Calculated properties

Y2HfTi3Ir4 (space group C222, No. 21) was studied in r²SCAN+SOC, where its average volume per atom equals 19.8 Å3/atom.

VCu3 (space group Pm-3m, No. 221) was studied in optB88-vdW, where its average volume per atom equals 12.9 Å3/atom.

Within HSE06, Y2Ni2Ga (space group Immm) (-1.5% biaxial strain in the (001) plane) is found to have an average volume per atom of 18.1 Å3/atom.

PbCdS2 (space group Amm2, No. 38) was studied in SCAN+rVV10, where its average volume per atom equals 23.7 Å3/atom.

Within PBEsol, BeCd3SeTe3 (space group Amm2, No. 38) is found to have an average volume per atom of 29.3 Å3/atom.

Within rVV10, NbTa3 (space group Immm) (at 8 GPa) is found to have an average volume per atom of 18.0 Å3/atom.

Ag2ZnSiSTe3 (space group Cm, No. 8) was studied in rMS-RPBEl, where its average volume per atom equals 27.7 Å3/atom.

Within MACE-MPA-0+D3(BJ) (machine-learned potential), mercury(II) selenide (HgSe) (space group C2, No. 5) is found to have an average volume per atom of 26.3 Å3/atom. Measurements on HgSe (F-43m) find a volume of 27.98 Å³/atom (diffraction).

InAu2AsS4 (space group P1, No. 1) was studied in r2SCAN, where its average volume per atom equals 26.3 Å3/atom.

Within HSE06, TaNb2Mo5 (space group I4/mmm, No. 139) is found to have an average volume per atom of 16.2 Å3/atom.

manganese monoselenide (MnSe) (space group I-4m2, No. 119) was studied in PBEsol, where its average volume per atom equals 23.0 Å3/atom. As measured, MnSe (P63mc) has a volume of 24.70 Å³/atom (diffraction).

Within rVV10, In3Te4 (space group R-3m, No. 166) ((0001)-plane biaxial strain: -1%) is found to have an average volume per atom of 32.1 Å3/atom.

K3TaO8 (space group I-42m) was studied in WC, where its average volume per atom equals 14.8 Å3/atom.

Pt3Ni2Cd (space group P4/mmm, No. 123) was studied in PBEsol, where its average volume per atom equals 14.1 Å3/atom.

MoIrGeSi (space group Cmmm, No. 65) was studied in PBEsol, where its average volume per atom equals 13.8 Å3/atom.

Cd2Hg2SSe3 (space group Pm, No. 6) was studied in HISS, where its average volume per atom equals 27.8 Å3/atom.

corundum-type dimanganese trioxide was studied in PET-OMat-S (machine-learned potential), where its average volume per atom equals 10.8 Å3/atom. Experiment gives Mn2O3 (Ia-3) a volume of 10.48 Å³/atom (diffraction).

hexagonal close-packed aluminium was studied in LDA, where its average volume per atom equals 16.0 Å3/atom. In experiments on Al (Fm-3m), the volume is 16.60 Å³/atom (diffraction).

Within r2SCAN, Si5C (space group P-6m2) (-3% uniaxial strain along [1-100]) is found to have an average volume per atom of 16.4 Å3/atom.

Fe4SbAs (space group Imma, No. 74) was studied in SevenNet-l3i5 (machine-learned potential) (remark: doubtful: it relaxed to a cell whose proportions differ from the given one's by over 8%), where its average volume per atom equals 14.6 Å3/atom.

Bi4S3O4 (space group Amm2, No. 38) was studied in SevenNet-l3i5 (machine-learned potential), where its average volume per atom equals 18.8 Å3/atom.

Zn2Ga2O5 (space group R3m, No. 160) ((10-10)-plane biaxial strain: -3%) was studied in r²SCAN+D4, where its average volume per atom equals 10.5 Å3/atom.

Within revTPSS, LiBeAs (space group P63/mmc) is found to have an average volume per atom of 13.0 Å3/atom. In experiments on LiBeAs (P4/nmm), the volume is 14.57 Å³/atom (diffraction).

CuAgS (space group C2/m, No. 12) was studied in HSE06+D3(BJ), where its average volume per atom equals 15.6 Å3/atom. In experiments on CuAgS (Pmc21), the volume is 17.58 Å³/atom (13 K, diffraction).